Simulation summary

compound, symmetry, case, functional, remark, net magnetic moment μ [μ_B/atom], measured
Mn₂Te₃, #193, -, DFT-PBEsol, -, 1.22, -
MnZrP, #62, -, DFT (r2SCAN), -, 0.70, "saturation moment per atom = 0.6333 μB (orthorhombic TiNiSi-type, single crystal, 50 K, magnetometry)"
CrAgTe₂ (101̄0), #166, 5.7 Å thick film, hybrid DFT (HSE06), -, 0.85, -
Ga₈Ag₃CuV₂Zr₂, #42, -, r2SCAN+D3(BJ)-ATM, -, 0.24, -
CdReMn₂Ge₂, #66, -, DFT (r2SCAN), -, 1.19, -
V2MnPd6, C2/m, "(001) surface, 7.7 Å film", LDA (VWN), doubtful, 0.38, -
SnRu₂Er, #139, -, hybrid DFT (HSE06), -, 0.80, -
NiV (001), #129, 10.8 Å thick film, MVS, -, 0.46, -
AlCu₂Co (010), #12, 6.7 Å thick film, DFT-PBEsol, -, 0.19, -
CoPtNi2Al2, P4mm, "(110) surface, 4.0 Å film", PBEsol+SOC, -, 0.19, -
beta-uranium disilicide (112̄0), -, 10.0 Å thick film, DFT-PBEsol, -, 0.58, -
VOF, P41212, "(001) surface, 9.1 Å film", r2SCAN+D3(BJ)-ATM, -, 0.67, -
NiPt₂Fe₃ (100), #12, 6.4 Å thick film, DFT (r2SCAN), -, 1.80, -
VSiSb (100), #129, 8.8 Å thick film, MVS, doubtful, 0.19, -
Mn2Zn5, C2/c, -, hybrid DFT (HSE06), not the ground state, 1.15, -
Fe6Co2N, I4/mmm, "(101) surface, 12.3 Å film", DFT-PBEsol, -, 1.94, -
Mn5ZnGa2, I4/mmm, "(100) surface, 9.4 Å film", hybrid DFT (HSE06), -, 2.28, -
Ni₄Rh, #87, -, optB88-vdW, -, 0.64, -
NbV3Se8, Imm2, -, r2SCAN+D3(BJ), -, 0.33, -
PtFe₃, #139, -, DFT-PBEsol, -, 2.04, "PtFe3 (Cu3Au type, Pm-3m): saturation moment per atom = 2.24 μB (0 K, ordered state)"
CuCoRu₂ (112̄0), #187, 5.2 Å thick film, DFT (r2SCAN), -, 1.18, -
Cu₂Co (001), #139, 11.0 Å thick film, DFT-PBEsol, -, 0.52, -
CuZnGa₂In₂O₈, #6, -, DFT-PBEsol, -, 0.07, -
Cu₃Ni₄Co (112̄0), #156, 3.7 Å thick film, DFT-PBEsol, -, 0.60, -